DFT results

BiSbSe2Te, 2D sheet, parallel-stacked bilayer, Se on top of Te by DFT-LDA → calculated energy band gap 0.49 eV
diamond cubic Si (space group Fd-3m) by GW (G0W0@PBE) → calculated energy band gap 1.09 eV; vs observed: band gap = 1.11 eV (300 K)
zinc-blende AlP by GW (G0W0@PBEsol) → calculated energy band gap 2.27 eV; vs observed: band gap = 2.5 eV (0 K)
ordered In0.5Al0.25Ga0.25P (space group P-4m2), 1/1 superlattice by GGA-PBE → calculated energy band gap 1.13 eV; vs observed: In0.5Al0.25Ga0.25P (alloy, F-43m): band gap = 2.25 eV (disordered alloy, at direct-indirect crossover composition)
Bi2S3, sheet, two layers, parallel, S over a deeper S by HSE06@PBE → calculated energy band gap 1.42 eV
ZnSiN2 (space group P3m1) by GGA-PBEsol → calculated energy band gap 0.72 eV
ordered NaTa0.5Nb0.5O3 (space group Pmm2), 2/2 superlattice by HSE06@PBE → calculated energy band gap 4.01 eV
ordered Rb0.5K0.5NbO3 (space group Pma2), 2/2 superlattice by GGA-PBEsol → calculated energy band gap 1.46 eV
Al2Ti4CN (space group P-6m2), 2/2 superlattice by GGA-PBEsol → calculated energy band gap 0.00 eV
Al2VTaSc2As2 (space group Pm), 2/2 superlattice by SCAN → calculated energy band gap 0.00 eV
ordered HgTe0.25S0.25Se0.5 (space group P3m1), 1/1 superlattice by PBE0 (remark: doubtful: the k-mesh, or the interpolation on it, may be too coarse) → calculated energy band gap 0.74 eV
AgLi2Sb (space group F-43m) by rSCAN → calculated energy band gap 0.63 eV
InSbSe2Te, sheet by PBE+D4+SOC → calculated energy band gap 0.58 eV
Ru2GeSi (space group P21) by r²SCAN → calculated energy band gap 0.18 eV; vs observed: RuSi0.5Ge0.5 (alloy, P213): band gap = 0.2 eV (electrical transport)
K2PtS2 (space group Immm) by r²SCAN → calculated energy band gap 1.53 eV
NbSiC2 (space group P6_3mc) by WC → calculated energy band gap 0.00 eV